First-principles data

[DFT-PBEsol] In2CO (11-20) (#156), 3.7 Å thin film: electron affinity = 4.78 eV
[PET-OMat-S (machine-learned potential)] Al2InN3 (P-3m1), (10-10) surface, 10.5 Å film: surface energy = 2.61 J/m²
[DFT-PBE] MgZnO2, (11-20) film, about 8 Å thick ({110} on the underlying cubic axes): ionization potential = 4.65 eV
[DFT (r2SCAN)] In2GaAsSb2 (11-20) (#156), 8.8 Å thin film: mean distance to the nearest neighbour = 2.645 Å, distance between the film's outermost nuclei = 7.660 Å, shortest distance between two atoms = 2.622 Å
[PET-OMAD-S (machine-learned potential)] Ga2NP (P3m1), Se substituting for P, 1 in 9: substitution energy = -0.32 eV
[DFT (LDA)] Mg2Cd3Te5 (#8), indium dopant on a magnesium site (InMg) (site 2 of 2), sublattice concentration 1/6: calculated widest gap near the Fermi level = 0.644 eV, calculated gap between filled and empty levels = 0.000 eV [experiment: Cd0.6Mg0.4Te (alloy, F-43m): band gap = 2.35 eV (film, 5 K)]
[DFT-PBEsol] Mg3Zn2O5 (#139), neutral antisite zinc on the magnesium sublattice (ZnMg) (site 2 of 2), 50-atom cell, chemical potentials of the pure elements: formation energy = 2.76 eV
[DFT-PBE] TiGeSi (110) (#22), 6.4 Å thin film: mean distance to the nearest neighbour = 2.477 Å, distance between the film's outermost nuclei = 6.023 Å, shortest distance between two atoms = 2.426 Å
[r²SCAN+rVV10] Sn2PtS3Se3 (#8), neutral vacant platinum site (VPt), 36 atoms per supercell: mean outward shift of the defect site's first shell of neighbours = 0.107 Å, largest shift of a host atom = 0.485 Å
[DFT-PBEsol] Fe2Co (010) (#69), 9.9 Å thin film: surface energy = 2.70 J/m²
[DFT-PBE] InScO3 (11-20) (#161), 10.9 Å thin film: surface energy = 1.25 J/m²
[r²SCAN+rVV10] carbon (#166), nanosheet, layer count 1 (remark: doubtful): work function = 4.28 eV [experiment: C (graphene): work function = 4.5 eV (monolayer, undoped)]